First-principles data

| crystal | space group | case | functional | remark | computed E_g,opt [eV] | measured |
|---|---|---|---|---|---|---|
| perovskite potassium trifluorozincate | Pm-3m | on the r2SCAN structure | r2SCAN with independent particles and HSE06's gap, where absorption reaches 1 per μm | by direct transitions alone, 1.71 eV above the indirect gap | 8.07 | - |
| chalcopyrite silver indium diselenide | I-42d | on the r2SCAN+rVV10 structure | r2SCAN+rVV10 with independent particles and HSE06's gap, where absorption reaches 1 per μm | - | 1.03 | band gap 1.2 eV |
| gallium antimonide | - | on the r2SCAN+rVV10 structure | r2SCAN+rVV10 with independent particles and G0W0's gap, where absorption reaches 1 per μm | - | 0.98 | band gap 0.81 eV (zincblende, 4 K) |
| RbBiGeS4 | P21/c | on the r2SCAN+rVV10 structure | G0W0 and the Bethe-Salpeter equation, for the lowest exciton, which may be dark or indirect | estimated for the indirect exciton, with the direct one at 2.81 eV | 2.70 | RbBiGeS4 (monoclinic): band gap 2.23 eV |
| Cd12Ge17B8O58 | P-4 | on the r2SCAN structure | r2SCAN with independent particles and HSE06's gap, where absorption reaches 1 per μm | by direct transitions alone, 0.76 eV above the indirect gap | 4.55 | Cd12Ge17B8O58 (phase not stated): band gap 4.27 eV (powder) |
| BiCu3S3 | P212121 | on the r2SCAN structure | r2SCAN with independent particles and HSE06's gap, where absorption reaches 1 per μm | by direct transitions alone, 0.31 eV above the indirect gap | 2.02 | optical gap 1.2 eV (direct forbidden Tauc fit, optical absorption) |
| Cs2In2(Te4O10)(TeO3)2 | P-1 | on the r2SCAN structure | r2SCAN with independent particles and HSE06's gap, where absorption reaches 1 per μm | by direct transitions alone, 0.08 eV above the indirect gap | 4.44 | - |
| zero-dimensional perovskite tetracesium lead hexabromide | - | on the r2SCAN+rVV10 structure | r2SCAN+rVV10 with independent particles and HSE06's gap, where absorption reaches 1 per μm | - | 4.78 | optical gap 3.9 eV (Pb2+ A-band transition energy) |
| vacancy-ordered double perovskite Rb2SnBr6 | Fm-3m | on the r2SCAN+rVV10 structure | G0W0 and the Bethe-Salpeter equation, for the lowest exciton, which may be dark or indirect | - | 2.95 | - |
| Ba2GaSe4 | P21/c | on the r2SCAN+rVV10 structure | r2SCAN+rVV10 with independent particles and HSE06's gap, where absorption reaches 1 per μm | - | 1.96 | band gap 1.63 eV (UV/vis/NIR diffuse reflectance) |
| B2 thallous bromide | - | on the r2SCAN+rVV10 structure | r2SCAN with spin-orbit coupling, by independent particles and with the shift to HSE06's gap, where absorption reaches 1 per μm | by direct transitions alone, 0.57 eV above the indirect gap | 2.27 | band gap 2.68 eV (cubic, 298 K) |
| boron subphosphide | R-3m | on the r2SCAN structure | r2SCAN with independent particles and HSE06's gap, where absorption reaches 1 per μm | by direct transitions alone, 1.00 eV above the indirect gap | 4.22 | band gap 3.35 eV |
| chalcopyrite AgInS2 | I-42d | on the r2SCAN structure | r2SCAN with independent particles and HSE06's gap, where absorption reaches 1 per μm | - | 1.58 | band gap 1.9 eV (chalcopyrite) |
| zinc(II) selenide | - | on the r2SCAN structure | G0W0 and the Wannier-Mott model, for the lowest exciton, which may be dark or indirect | with the binding by the Wannier–Mott model | 2.73 | band gap 2.7 eV (zincblende, 298 K) |
| europium vanadate | I41/amd | on the r2SCAN structure | r2SCAN with independent particles and HSE06's gap, where absorption reaches 1 per μm | - | 3.51 | - |
| lithium gallium oxide | Pna21 | on the r2SCAN structure | G0W0 and the Bethe-Salpeter equation, for the lowest exciton, which may be dark or indirect | - | 5.72 | band gap 5.6 eV (orthorhombic) |
| X2-yttrium monosilicate | - | on the r2SCAN structure | r2SCAN with independent particles and HSE06's gap, where absorption reaches 1 per μm | - | 6.68 | optical gap 6.69 eV (8 K) |
| zircon-type yttrium orthovanadate | - | on the r2SCAN structure | r2SCAN with independent particles and r2SCAN's gap, where absorption reaches 1 per μm | - | 3.72 | band gap 3.8 eV (zircon, single crystal, optical absorption and reflectance) |
| Pr2Te4O11 | C2/c | on the r2SCAN structure | r2SCAN with independent particles and HSE06's gap, where absorption reaches 1 per μm | by direct transitions alone, 0.18 eV above the indirect gap; 4f levels left out | 4.85 | - |
| CaFe2O4-type strontium indate | - | on the r2SCAN structure | G0W0 and the Bethe-Salpeter equation, for the lowest exciton, which may be dark or indirect | - | 3.64 | band gap 3.6 eV (tunnel structure) |
| Bi2O2Se | I4/mmm | on the r2SCAN structure | r2SCAN with spin-orbit coupling, by independent particles and with the shift to HSE06's gap, where absorption reaches 1 per μm | by direct transitions alone, 0.81 eV above the indirect gap | 1.65 | - |
| fluorite-type strontium chloride | Fm-3m | on the r2SCAN+rVV10 structure | r2SCAN+rVV10 with independent particles and G0W0's gap, where absorption reaches 1 per μm | by direct transitions alone, 0.72 eV above the indirect gap | 8.83 | band gap 7.5 eV (Cl K and L2) |
| rock-salt strontia | Fm-3m | on the r2SCAN structure | G0W0 and the Bethe-Salpeter equation, for the lowest exciton, which may be dark or indirect | estimated for the indirect exciton, with the direct one at 5.26 eV | 5.13 | band gap 6.1 eV (rocksalt, powder, O K-edge XES and XAS) |
| half-Heusler zirconium nickel tin | F-43m | on the r2SCAN structure | r2SCAN with independent particles and HSE06's gap, where absorption reaches 1 per μm | by direct transitions alone, 0.66 eV above the indirect gap | 1.24 | band gap 0.45 eV (half-Heusler, single crystal, optical reflectivity with Kramers-Kronig analysis) |